Task: estimate the optB88-vdW result for a two-dimensional (2D) nanosheet of hexagonal NbSe2 [P6_3/mmc] (2L).
Answer: electron work function 5.79 eV
Measurements on NbSe2 (P63/mmc) find a work function of 5.9 eV.

Task: estimate the HSE06@PBE result for a (010)-oriented surface of monoclinic MgZnO2 [Cm] (6.5 Å slab).
Answer: electron affinity χ 3.27 eV

Q: What does r²SCAN give for a Nb_Mo center in tetragonal WMoO6 [P4mm] (1/4 substitution)?
A: The lattice parameter a is 5.325 Å, the c is 4.013 Å, the ⟨d_NN⟩ (dopant site, 5-fold coordination) is 1.927 Å and the relative change in mean atomic volume is 1.094 %.

Task: estimate the HSE result for a (11-20)-oriented surface of rhombohedral K2HCl [R-3m] (8.6 Å slab).
Answer: theoretical minimum vertical band gap 3.792 eV

Q: What does AM05 give for a neutral Rh_Cu center (3-fold site) in rhombohedral CuRh2N2Cl2 [R3m] (supercell of 28 atoms)?
A: The near-Fermi-level density of states (DOS, window half-width ≈ 0.4 eV) is 0.469 states/eV per atom.

Q: What does GGA-PBEsol give for the (010) surface of W3Mo [Immm] (8.9 Å film)?
A: The theoretical band-gap energy is 0.00 eV.

Q: What does RPBE give for a Mg_Cd center (12-fold site) in cubic KCd13 [Fm-3c] (1/26 substitution) (remark: doubtful: the k-mesh, or the interpolation on it, may be too coarse)?
A: The near-Fermi-level density of states (DOS, window half-width ≈ 0.4 eV) is 0.220 states/eV per atom.

Task: estimate the PBE+D3(BJ) result for a Te_As center in trigonal Al3P2As [P3m1] (1/4 substitution) (remark: doubtful).
Answer: net magnetic moment of the simulation cell (spin only) 0.103 Bohr magnetons and largest local spin magnetic moment μ_spin 0.018 Bohr magnetons

Q: What does r²SCAN give for a sheet of ε-InSe [P-6m2] (3 layers)?
A: The ionization energy is 5.75 eV.

Task: estimate the DFT-LDA result for a (010)-oriented surface of orthorhombic MnCoSi [Pnma] (3.5 Å slab).
Answer: nearest-neighbor distance averaged over all atoms 2.311 Å, vertical distance between the film's topmost and bottommost nuclei 2.166 Å and minimum distance between any two atoms 2.295 Å

Q: What does EAM (force field) give for a (110)-oriented surface of cubic Ru [Fm-3m] (5.3 Å slab)?
A: The γ_surf is 2.91 J m⁻².

Task: estimate the GGA-PBEsol result for FeCo2 [P-3m1].
Answer: V/N 10.7 Å³ per atom